Within r²SCAN, tetragonal U$_{2}$RhC$_{2}$ (I4/mmm) is found to have a volume per atom of 15.2 Å3/atom.
Within VASP (mBJ), a Ga$_{2}$AsP film of thickness 1.4 µm and doping density 1.5 × 10^16 cm^-3 is found to have a breakdown voltage (BV) of 59.6 V and an electron impact ionization threshold of 3.16 eV.
Within r²SCAN, trigonal Li$_{2}$ZrF$_{6}$ is found to have an E$_{ST}$ (hole) of 2.09 eV and a self-trapped hole level depth of 4.70 eV.
A (11$\bar{2}$1)-oriented surface of hexagonal Sm$_{3}$Ni$_{2}$RuAl$_{3}$ (P$\bar{6}$2m) (no spin) was studied in r²SCAN, where its E$_{surf}$ equals 1.30 J m⁻².
tetragonal PaAs$_{2}$ (P4/nmm) was studied in GGA-PBE, where its heat of formation equals -0.94 eV per atom.
Within r²SCAN+rVV10, a (211)-oriented surface of tetragonal BaIn$_{2}$Te$_{4}$ (P4/nbm) is found to have an E$_{surf}$ of 0.41 J m⁻².
orthorhombic NaYCdF$_{6}$ (Imm2) was studied in r²SCAN, where its mass density equals 4.77 g/cc, its energy above the lowest-energy combination of other phases equals 22 meV atom⁻¹ and its atomisation energy per atom equals 4.75 eV per atom.
Measurements on BiBr3 (P21/c) find a formation enthalpy of -276 kJ/mol (at 298 K). Within optB86b-vdW, BiBr3 (C2/m) is found to have a heat of formation of -0.73 eV per atom.
Within r²SCAN, monoclinic Ga$_{2}$AlI$_{5}$ (P2$_{1}$/c) is found to have a volume per atom of 43.6 Å3/atom.
tetragonal LiGaSnO$_{4}$ (P4$_{1}$22) was studied in r²SCAN+rVV10, where its volume per atom equals 11.1 Å3/atom.
monoclinic Cu$_{5}$Zn$_{2}$Sc$_{2}$S$_{8}$ (Pm) was studied in r²SCAN, where its volume per atom equals 17.9 Å3/atom.
Within HSE, monoclinic AlHF$_{2}$ (Cc) is found to have a computed band-gap energy of 6.93 eV.
In the lab, PbO (P4/nmm) shows a smallest direct gap of 2.84 eV (300 K, optical absorption) and a density of 9.334 g/cm³ (litharge, tetragonal, X-ray). α-PbO was studied in HSE06+D3, where its computed E$_{g}$^dir equals 3.31 eV, its mass density equals 9.69 g/cc and its energy above the lowest-energy combination of other phases equals -173 meV atom⁻¹.
Within r²SCAN+D4, the (100) surface of Mo3N2S6 (Amm2) is found to have an E$_{surf}$ of 0.04 J m⁻².
H in an interstitial position ($\mathrm{H_{i}}$) in cubic BaTi$_{2}$Al$_{20}$ (Fd$\bar{3}$m) was studied in r²SCAN, where its E$_{b}$ of one added H atom equals -0.21 eV, its relaxation volume Ω$_{rel}$ of an interstitial hydrogen atom equals 3.6 Å^3 and its H-induced change in net cell magnetic moment (one atom added) equals 0.00 μ_B.
As measured, NaAlF4 (Cmcm) has a volume of 11.86 Å³/atom (293 K, diffraction). Within r²SCAN+rVV10, NaAlF4 (Cmcm) is found to have a volume per atom of 11.7 Å3/atom.